Calculated properties

| formula | space group | system | method | remark | result | experiment |
|---|---|---|---|---|---|---|
| Ba2HfTiO6 | P4mm | - | r²SCAN | - | heat of formation -3.53 eV atom⁻¹ | - |
| Pb2Pd2Sr | P4/nmm | - | r²SCAN | - | density 9.44 g/cm3; E_hull (compound itself excluded from the hull) 18 meV atom⁻¹; crystal binding energy relative to isolated atoms 3.67 eV atom⁻¹; D(E_F) 0.51 per eV per atom | - |
| TlAuS2 | P4/mbm | - | r²SCAN | - | heat of formation -0.25 eV atom⁻¹ | - |
| CuCo8Zr3 | R3m | spin-paired calculation | r²SCAN | - | V/N 12.8 Å^3/atom | - |
| cubic yttrium oxide | - | - | r²SCAN | - | heat of formation -3.87 eV atom⁻¹ | formation enthalpy -1905.3 kJ/mol (298 K) |
| PbCuY | P63mc | - | r²SCAN | the crystal is unstable | negative of the reaction energy (−ΔE_r) with solid S 3.07 eV per S atom | - |
| corundum-type titanium(III) oxide | R-3c | - | the RPA on the bulk modulus (on r2SCAN's orbitals) | - | bulk modulus in the random-phase approximation 235 GPa | bulk modulus 206 GPa (powder, synchrotron X-ray diffraction in a diamond anvil cell) |
| Pd6HoLiO8 | Pm-3 | (110) surface | r2SCAN+rVV10 | - | γ_surf 1.79 J m⁻² | - |